DFT (r2SCAN) predicts that BaNiBr6 [R-3m, rhombohedral] has a volume per atom of 29.4 Å³ per atom.

r2SCAN+rVV10 gives In4Al3GaO12 [P-1] a calculated bandgap energy of 3.10 eV.

SevenNet-0 (machine-learned potential) predicts that Sr2CuInO3S [P4/nmm, tetragonal] (biaxial ε_∥ = -0.8%, (001) plane) has a lowest zone-centre optic mode frequency (negative when imaginary) of -63.63 cm⁻¹.

RS-DDH+SOC predicts that Rb4GaI5 [I4, tetragonal] has a calculated minimum vertical band gap of 5.135 eV.

PET-MAD-S 1.6+D3(BJ) (machine-learned potential) gives In2TeS4 [C2/m, monoclinic] a formation energy from the elements of -0.55 eV atom⁻¹.

DFT (r2SCAN) predicts that MnCoRhSn [Pmmm, orthorhombic] (remark: doubtful: it relaxed to a cell whose proportions differ from the given one's by over 8%) has a total magnetic moment per atom of 1.32 Bohr magnetons per atom. In experiments on MnCoRhSn (F-43m), the saturation moment per atom is 1.208 μB (5 K, SQUID magnetometry).

DFT (r2SCAN) gives HfGe [Cmcm] a crystallographic density D_x of 11.51 g/cc, an average nearest-neighbor distance ⟨d_NN⟩ of 2.659 Å, a lattice constant a of 3.750 Å, a unit-cell parameter b of 10.03 Å, a unit-cell parameter c of 3.851 Å and a minimum distance from Hf to any other atom of 2.687 Å.

DFT-PBEsol gives BaCaF2Br2 [P4mm, tetragonal] (at the lattice parameters of BaSrF2Br2) a calculated minimum vertical band gap of 4.463 eV.